[HSE06 hybrid DFT] Rh4Zn3Al (I4/mmm): formation energy per atom = -0.8 eV per atom
[DFT (PBEsol)] ordered Sn0.1Si0.3Ge0.6 (Cm), at 8 GPa: lowest optical phonon frequency at Γ (imaginary shown as negative) = 43.46 1/cm
[HSE06 hybrid DFT] LaAu2Zn2B (P4/mmm), keeping the LaRh2Zn2B lattice: calculated VBM–CBM gap = 0.0 eV
[DFT (PBEsol)] TaAg2Ga3 (P4mm) (remark: doubtful): average DOS within approximately ±0.2 eV of the Fermi level = 0.436 states/eV per atom
[HISS] Ta5V (P2/m): cell volume per atom = 17 Å^3/atom
[DFT (PBEsol)] TiZrSnC (P6_3mc), keeping the ScZrSnC lattice: bulk resistivity at room temperature = 23 uOhm cm
[HSE06 hybrid DFT] ZrRuPtZn (Pmmm): lowest optical phonon frequency at Γ (imaginary shown as negative) = 130.4 1/cm
[HSE06 hybrid DFT] YCuIn3 (Fmm2): cell volume per atom = 23 Å^3/atom
[DFT (PBEsol)] BaSrMgB2O6 (Cm) (remark: doubtful): orientationally averaged effective hole mass (harmonic average) = 1.353 m_0
[DFT (PBEsol)] Ba2GeO4 (barium orthogermanate) (I4/mmm), uniaxial strain ∥ [001]: -1%: lowest optical phonon frequency at Γ (imaginary shown as negative) = 103.3 1/cm
[PBEsol+U] Ba2CrSbO6 (Fm-3m): total magnetic moment per atom = 0.3 μB/atom
[M05] GaSb (gallium antimonide), -3% biaxial strain parallel to (110): calculated direct band gap = 1.647 eV [measured: unstrained GaSb (zinc blende, F-43m): band gap = 0.72 eV (300 K, optical absorption)]
[r²SCAN+rVV10] PtNi2Ge3 (P4/mmm): formation energy per atom = 0.0 eV per atom
[PBEsol+SOC] Rb2AcYS4 (P2/m) (remark: doubtful: it includes the strain energy of another functional's geometry): formation energy per atom = -1.9 eV per atom
[rMGGAC] MgAs2O6 (P-31m), uniaxial strain ∥ [11-20]: -1.6%: calculated direct band gap = 4.910 eV
[DFT (PBEsol)] In5GaAl2O12 (P1): calculated VBM–CBM gap = 1.8 eV
[DFT (PBEsol)] RaS2 (C2/c): cell volume per atom = 30 Å^3/atom
[DFT (PBEsol)] LiZnPSe4 (I-4): orientationally averaged effective hole mass (harmonic average) = 0.694 m_0, polycrystalline shear modulus in the Voigt-Reuss-Hill approximation = 11.72 GPa, Hill Young's modulus EH = 30.59 GPa, C11 = 41.74 GPa, C12 = 13.32 GPa
[r2SCAN meta-GGA] Nb4Pt (I4/m): density ρ = 10.82 g/cm3, ⟨dNN⟩ = 2.800 Å, cell parameter a = 7.158 Å, unit-cell edge length c = 3.395 Å, average distance from Nb to its 14 nearest neighbors = 3.016 Å
[revTPSS] HfO2 (P42/nmc), +2.4% biaxial strain in the (100) plane: energy difference ΔE with respect to the unstrained lattice = 10.53 meV per atom, avg. in-plane stress (+ = tension) = 6.258 GPa
[MACE-MPA-0 (machine-learned potential)] AgHf2Ti (P4/mmm): cell volume per atom = 20 Å^3/atom
[r2SCAN meta-GGA] Pd2Tl3 (P-3m1): average DOS within approximately ±0.2 eV of the Fermi level = 0.294 states/eV per atom
[HSE06 hybrid DFT] Sc2C (discandium carbide) (Pnnm): calculated VBM–CBM gap = 0.0 eV
[HSE06 hybrid DFT] ScNi4Zn (F-43m): average DOS within approximately ±0.2 eV of the Fermi level = 0.391 states/eV per atom